Computed values

TmTl2NaF6 (space group C2/m, No. 12) was studied in r²SCAN, where its mean Bader basin volume (Na) equals 7.8 Å³, its mean Bader basin volume (Tl) equals 28.0 Å³, its mean Bader basin volume (Tm) equals 11.7 Å³ and its mean Bader basin volume (F) equals 15.2 Å³.

When N2H8NbOF5 (Cc) is measured, the volume is 9.11 Å³/atom (198 K, diffraction). Within r²SCAN+rVV10, N2H8NbOF5 (space group C2/c, No. 15) is found to have a volume of 8.8 Å³/atom.